[PBE] SiGe [No. 51] (remark: without LO-TO splitting): highest zone-center phonon = 467 cm-1 [experiment: Si0.5Ge0.5 (diamond-type random alloy, Fd-3m): highest zone-centre phonon 490 cm⁻¹ (film, 300 K, Raman scattering)]
[r2SCAN] AlB2-type HfB2, +1.5% uniaxial strain along [0001] (remark: without LO-TO splitting): highest zone-center phonon = 828 cm-1
[PBEsol] matlockite-type BaFBr [No. 129], +2.4% uniaxial strain along [110], other dimensions held (remark: without LO-TO splitting): highest zone-center phonon = 255 cm-1
[PBE] BC2N [Pmm2], +4.5% uniaxial strain along [010] (remark: without LO-TO splitting): highest zone-center phonon = 1222 cm-1
[PET-OMAD-S+D3(BJ) (machine-learned potential)] HfF2I2 [No. 65], at 1 GPa (remark: without LO-TO splitting): highest zone-center phonon = 473 cm-1
[PBEsol] CeIrAs [No. 194] (remark: without LO-TO splitting): highest zone-center phonon = 241 cm-1
[MACE-MPA-0 (machine-learned potential)] hexagonal Rb3Sb [No. 194], -1.5% uniaxial strain along [1-100] (remark: without LO-TO splitting): highest zone-center phonon = 87 cm-1
[SevenNet-l3i5+D3(BJ) (machine-learned potential)] InSbSe2Te [No. 160] (remark: without LO-TO splitting): highest zone-center phonon = 187 cm-1
[PBEsol] YAlO3 [No. 167], -1.2% uniaxial strain along [0001] (remark: without LO-TO splitting): highest zone-center phonon = 770 cm-1
[RPBE] CuBiF4 [No. 65] (remark: doubtful: it relaxed to a cell whose proportions differ from the given one's by over 8%; without LO-TO splitting): highest zone-center phonon = 391 cm-1
[r2SCAN] InAlSb2 [P-4m2], at 2 GPa (remark: without LO-TO splitting): highest zone-center phonon = 324 cm-1
[GFN1-xTB (tight binding)] SbGa2AlP4 [No. 115] (remark: without LO-TO splitting): highest zone-center phonon = 385 cm-1
[GFN1-xTB (tight binding)] ZrSi5N8 [Pm] (remark: without LO-TO splitting): highest zone-center phonon = 948 cm-1
[PBEsol] rutile TiO2 [No. 136], -0.5% biaxial strain in the (001) plane (remark: without LO-TO splitting): highest zone-center phonon = 805 cm-1 [experiment: unstrained TiO2 (rutile, P42/mnm): highest zone-centre phonon 826 cm⁻¹ (B2g, highest Raman-active mode)]
[MACE-MPA-0+D3(BJ) (machine-learned potential)] TaNbSe5 [No. 1] (remark: without LO-TO splitting): highest zone-center phonon = 268 cm-1
[PET-OMAD-S (machine-learned potential)] Pb3PSb [No. 25] (remark: without LO-TO splitting): highest zone-center phonon = 197 cm-1
[PBEsol] CdBr2, nanosheet, +0.75% biaxial strain in its plane (remark: without LO-TO splitting): highest zone-center phonon = 176 cm-1
[PBE] Ge5HfN8 [No. 6] (remark: without LO-TO splitting): highest zone-center phonon = 917 cm-1
[PBE] CsAuCuCl3 [Ama2] (remark: without LO-TO splitting): highest zone-center phonon = 285 cm-1
[PET-OMat-S (machine-learned potential)] Si2AlMo2N5 [No. 160] (remark: without LO-TO splitting): highest zone-center phonon = 810 cm-1
[PBE] CaGaAl2As [No. 156] (remark: without LO-TO splitting): highest zone-center phonon = 296 cm-1
[r2SCAN+rVV10] CaCl2 [Fm-3m] (remark: without LO-TO splitting): highest zone-center phonon = 204 cm-1
[PBEsol] GeZrO3 [Pm-3m] (remark: doubtful; without LO-TO splitting): highest zone-center phonon = 623 cm-1
[PBEsol] CoFe [Pm-3m] (remark: without LO-TO splitting): highest zone-center phonon = 250 cm-1